GGA-PBEsol predicts that La₂NiGaO₆ in #12 (ferromagnetic) has a bulk modulus of 173 GPa.
HSE predicts that Al5N3PAs in C2221 has an E_f of -0.9 eV atom⁻¹.
r²SCAN predicts that K₂LaYO₄ in #10 has an E_onset (α = 10 μm⁻¹) of 4.856 eV, a R at 589 nm of 9.898 %, a refractive index at 589 nm of 1.918, an extinction coefficient κ (λ = 589 nm) of 0.000, a refractive index at 193 nm of 2.279 and an extinction coefficient κ (λ = 193 nm) of 0.662.
rMS-RPBEl gives TiMo₂ in #194 (constrained to the TiCr₂ lattice) a N(E) within ~0.4 eV of EF of 0.680 states/eV per atom.
GW (G0W0 from PBEsol) gives Sn₂O₃H₂ in #148 a computed band-gap energy of 3.9 eV.
Experimentally, Sr3CuIrO6 (C2/c) has a = 9.298, b = 9.714, c = 6.71 Å (single crystal, single-crystal X-ray diffraction, on the paper's own axes). GGA-PBEsol predicts that Sr₃CuIrO₆ in #15 has a cell length a of 9.333 Å, a b-axis length of 9.604 Å, a c lattice constant of 6.662 Å, a crystal density of 6.837 g/cm³, an avg. NN distance rNN of 2.133 Å and a β angle of the conventional unit cell of 91.11 deg.
HSE gives Ti4AuIn3 in P4/mmm (remark: doubtful: it includes the strain energy of another functional's geometry) an E_f of -0.2 eV atom⁻¹.
r²SCAN gives ThRhSb in F-43m an E_f of -1.2 eV atom⁻¹.
GGA-PBEsol gives LuGeNO₂ in #74 a cell volume per atom of 11 Å³ per atom.
Experimentally, CeO2 (Fm-3m) has a Poisson's ratio of 0.311 (cubic), a longitudinal speed of sound of 6.357 km/s (cubic fluorite, ceramic, ultrasonic time of flight in Paris-Edinburgh press), a transverse speed of sound of 3.39 km/s (cubic fluorite, ceramic, ultrasonic time of flight in Paris-Edinburgh press) and a Debye temperature of 455 K (polycrystal, calorimetric, T^3 term of the heat capacity below 10 K). GGA-PBEsol gives ceria (cerium(IV) oxide) a Voigt-Reuss-Hill Poisson ratio ν_VRH of 0.316, a vL (polycrystal) of 6.428 km s⁻¹, a polycrystalline transverse sound velocity of 3.334 km s⁻¹ and a Debye characteristic temperature from elastic data of 471.2 K.
r2SCAN+D3(BJ) gives ordered In₀.₅Al₀.₅P₀.₅As₀.₅ in #156 (uniaxially strained by -1.5% along [1-100]) a cell volume per atom of 24 Å³ per atom.
HISS gives PtPd₂Zn₆ in #12 ((001) plane strained biaxially by -0.75%) a N(E) within ~0.2 eV of EF of 0.198 states/eV per atom, an E_strained − E_unstrained of 0.816 meV atom⁻¹ and an average of the two in-plane principal stresses (tension taken as positive) of -1.135 GPa.